Simulation summary

r2SCAN+rVV10 gives TbAsO₄ (I4₁/amd, no. 141) a calculated density of 6.29 g/cm³ and an energy above the convex hull of competing phases of 11 meV atom⁻¹.
In experiments on Mo (Im-3m), the mean surface energy is 2.2 J/m² (bcc). r²SCAN predicts that Mo has a weighted surface energy γ̄ (Wulff shape) of 3.12 J/m2, a fractional area of the dominant set of symmetry-equivalent faces on the Wulff polyhedron of 49.8 %, an equilibrium crystal shape (ECS) flatness of 1, an elongation of the Wulff shape of 1, a particle sphericity from the Wulff construction of 0.97 and an energy of formation for a particle 5 nanometres in size of 0.379 eV atom⁻¹.
r²SCAN gives a single hafnium impurity atom in Nb₃B₄ (Immm, no. 71) a Hf solution enthalpy of -1.88 eV, an enthalpy of dissolution per Hf atom at saturation of 0.07 eV and a Hf-induced volume change per dopant atom of 1.9 Å3.
r²SCAN gives CaNbPd₆ (P4/mmm, no. 123) a modulus of rigidity of 70 GPa and an E of 180 GPa.
Measurements on Li2CdSiO4 (Pnma) find a volume of 11.11 Å³/atom (diffraction). HSE gives Li₂CdSiO₄ (Pmn2₁, no. 31) an average volume per atom of 11.0 Å3/atom.
r²SCAN predicts that Heᵢ in ordered RhSn₀.₅Ge₀.₅ (P2₁, no. 4) has a binding energy of a single interstitial He atom of -3.44 eV and a volume change on inserting one He atom of 15.1 Å3.
G0W0 with spin-orbit coupling gives Sb₃O₂F₅ (P2/c, no. 13) a calculated E_g of 6.06 eV.
r2SCAN+rVV10 predicts that In2Te2Se (Cc) has an average volume per atom of 33.9 Å3/atom.